Calculated properties

AlW2V3 (space group P4/mmm) / HSE06 hybrid DFT / bulk modulus: 221 GPa
La6AgAuO12 (space group C2/m), -1.5% biaxial strain in the (001) plane / HSE06 hybrid DFT / lattice constant a: 7.797 Å / lattice constant b: 11.30 Å / lattice constant c: 7.286 Å / density: 7.253 g/cm³ / mean distance to the nearest neighbour: 2.163 Å / shortest distance from Ag to its first shell of neighbours: 1.981 Å
V2S5 (space group P21/m) / r2SCAN+D3(BJ) / density of states within about 0.4 eV of the Fermi level: 0.172 states/eV per atom
In3BP4 (space group Amm2) / SCAN+rVV10 / hole mass (harmonic mean over directions): 0.134 m_e
Co2PdSiO4 (space group Fmm2) / HSE06 hybrid DFT / volume: 11.9 Å³ per atom
Al2HfF8 (space group C2/m), (010) biaxial strain, ε = -1% / evGW@r2SCAN / calculated band gap: 7.56 eV
Pb5GeSn4 (space group R3m) / r2SCAN meta-GGA / volume: 37.4 Å³ per atom
alpha′-Ga2S3 (space group Cc), +3.38% shear deformation between [001] and [010] / r2SCAN0 / calculated smallest direct gap: 3.947 eV; vs expt.: unstrained Ga2S3 (Cc): band gap = 3.4 eV
TiSiO4 (space group P21) / rigid-ion Morse (force field) (remark: without LO-TO splitting) / highest zone-center phonon: 1085 cm⁻¹
L12 Ni3Pt (space group Pm-3m), (111) biaxial strain, ε = +2% / MEAM (force field) / energy relative to the unstrained cell: 10.64 meV/atom / mean in-plane stress, positive in tension: 6.750 GPa
CrHf3N4 (space group R-3m) / HSE06 hybrid DFT / magnetic moment: 0.24 μB per atom
HgCd5O6 (space group C2/m), (001) biaxial strain, ε = -0.8% / r2SCAN meta-GGA / calculated band gap: 0.00 eV
GdLaH2I4 (space group C2/m) / rVV10 / hole mass (harmonic mean over directions): 1.523 m_e / largest spin moment on one atom: 6.797 μB
Cu3AsSe4 (space group P-43m) / HSE06 hybrid DFT / formation energy: -0.22 eV per atom; vs expt.: Cu3AsSe4 (I-42m): formation enthalpy = -150 kJ/mol (at 298 K, by electromotive force measurements)
Ni5Mn (space group P-62m), (0001) biaxial strain, ε = -2.25% / HSE12s / magnetic moment: 1.58 μB per atom
Xe (space group Im-3m), +3.6% shear deformation between [001] and [110] / r2SCAN meta-GGA / calculated smallest direct gap: 6.903 eV; vs expt.: unstrained Xe (solid, Fm-3m): band gap = 9.33 eV
ZrTeFI (space group Pm) / DFT-LDA (remark: doubtful: it includes the strain energy of another functional's geometry) / energy relative to the R3m order with 40% unlike pairs: 9.963 meV/atom
SnIn3Au3Co (space group Pmm2), FM ordering / r2SCAN meta-GGA / magnetic moment: 0.18 μB per atom
CaCdOS (space group P63mc), +1.5% uniaxial strain along [0001] / MN12-SX / calculated band gap: 2.62 eV
Al2Ca3P4 (space group C2/c) / GGA-PBEsol / volume: 21.7 Å³ per atom
CrN (space group I4/mmm) / r2SCAN+SOC / magnetic moment: 0.00 μB per atom
Nb2Hf2B3 (space group C2/m), (001) biaxial strain, ε∥ = +2%, ε⊥ = 0 / r2SCAN meta-GGA / mean distance to the nearest neighbour: 2.304 Å / shortest distance from B to its first shell of neighbours: 2.263 Å / longest distance from B to its first shell of neighbours: 2.472 Å
MoCu2Se4 (space group C2) / r2SCAN+rVV10 / density: 5.607 g/cm³ / mean distance to the nearest neighbour: 2.376 Å
SnCoCuSe4 (space group Imma), (001) biaxial strain, ε = +3% / HSE06 hybrid DFT / volume: 21.6 Å³ per atom
NiRuTi2Sb2 (space group I-42d) / BLYP / hole mass (harmonic mean over directions): 0.756 m_e
CsF (space group Fm-3m), in the TlF lattice / r2SCAN meta-GGA / calculated band gap: 5.68 eV; vs expt.: unstrained CsF (rocksalt, Fm-3m): band gap = 9.9 eV
ZnHg2SSe2 (space group Cmc21) / evGW0@r2SCAN / calculated band gap: 0.59 eV
ZrSrTeO6 (space group P312) / r2SCAN meta-GGA / calculated band gap: 3.41 eV
RuO4 (space group C2/c), -1% biaxial strain in the (001) plane / r2SCAN+D3(BJ) / longest distance from O to its first shell of neighbours: 1.688 Å / strain normal to the (001) plane: 0.513 %
Zr2Hf2C3O (space group R-3m), at 10 gigapascals / HISS+SOC / calculated band gap: 0.00 eV
C2H6N10O2 (space group P-1), at 6 gigapascals / DD-RSH-CAM / calculated smallest direct gap: 5.840 eV
CoMoTiMn (space group P4mm) / r2SCAN meta-GGA (remark: doubtful: it includes the strain energy of another functional's geometry) / formation energy: -0.13 eV per atom